In the lab, MoIr (Pmma) shows a volume of 14.64 Å³/atom (diffraction). We ran HSE12s on orthorhombic Mo-Ir compound MoIr (space group Cmmm) (remark: doubtful: it relaxed to a cell whose proportions differ from the given one's by over 8%) and found that its cell volume per atom is 14.6 A^3/atom. We ran r2SCAN+D3(BJ) on hexagonal barium copper silicide (BaCuSi) (space group P$\bar{6}$m2) and found that its density of electronic states g(E) within roughly 0.2 eV on either side of the Fermi level is 0.713 states/eV per atom, its mean Fermi speed is 3.972 10⁵ m/s, its polarization-averaged intraband plasma energy is 4.334 eV, its in-plane Drude plasma frequency is 5.220 eV, its ħω_p,c is 1.362 eV and its ⟨ρλ⟩ (orientational average) is 16.62 10⁻¹⁶ Ω m². When AlB2-type ZrB$_{2}$ (space group P6/mmm) (shear strain of +4.5% between the [11$\bar{2}$0] and [1$\bar{1}$00] directions) is calculated with GGA-PBEsol, the lowest q = 0 optical phonon frequency ν$_{opt}$ (minus sign if imaginary) is 444.0 cm^-1. When orthorhombic PtGeSi (space group Imm2) is calculated with PET-OMat-S (machine-learned potential) (remark: without LO-TO splitting), the highest phonon wavenumber at q = 0 (without LO–TO splitting) is 244 cm^-1. We ran r²SCAN on monoclinic Ag$_{2}$CO$_{3}$ (+1.5% biaxial strain parallel to (010)) and found that its E$_{strain}$ is 1.564 meV/atom and its average in-plane stress (tensile positive) is 1.319 GPa. When triclinic zinc vanadium oxide (Zn$_{3}$V$_{2}$O$_{8}$) (space group P$\bar{1}$) is calculated with OFR2 (remark: doubtful: it includes the strain energy of another functional's geometry), the formation energy from the elements is -2.00 eV/atom. We ran HSE on rhombohedral niobium cobalt silicide (NbCo$_{3}$Si$_{4}$) (space group R3) and found that its density of electronic states g(E) within roughly 0.2 eV on either side of the Fermi level is 0.495 states/eV per atom. We ran r²SCAN on tetragonal calcium gold manganese silicide (CaAuMnSi$_{2}$) (space group I$\bar{4}$m2) and found that its density of electronic states g(E) within roughly 0.2 eV on either side of the Fermi level is 0.280 states/eV per atom, its spin polarisation near the Fermi level is -2.40 % and its largest on-site spin moment is 3.853 μ_B.